Calculated properties

We ran vdW-DF2 on osmium tetraoxide (C2/c, No. 15) and found that its volume is 16.9 Å³ per atom. Measurements on OsO4 (C2) find a volume of 16.43 Å³/atom (diffraction).
We ran PBE+D3 on NbI5 (P-1) and found that its lattice parameter a is 6.957 Å, its b lattice parameter is 7.531 Å, its unit-cell edge length c is 10.229 Å, its angle between the b and c axes is 108.92 degrees, its interaxial angle β is 90.87 degrees and its unit-cell parameter γ is 116.38 degrees. Measurements on NbI5 (P-1) find a = 7.591, b = 10.322, c = 6.977 Å (X-ray diffraction, on the paper's own axes).